Calculated properties

Measurements on CdO (Fm-3m) find a volume of 12.95 Å³/atom (diffraction). With TPSS, we obtain for wurtzite CdO (P63mc) an atomic volume of 17 Å³/atom.
Calculations on Ti3RuAl2 (P4/mmm) with SevenNet-0 (machine-learned potential) yield an atomic volume of 16 Å³/atom.
Experiment gives unstrained Nb3In (Pm-3n) a volume of 18.64 Å³/atom (diffraction). With hybrid DFT (HSE06), we obtain for Nb3In (Pm-3n) (+0.5% biaxial strain in the (110) plane) an atomic volume of 18 Å³/atom.
Measurements on In2O3 (R-3c) at ambient pressure find a volume of 12.61 Å³/atom (diffraction). With DFT-LDA, we obtain for In2O3 (P6_3/mmc) (at 2 GPa) an atomic volume of 13 Å³/atom.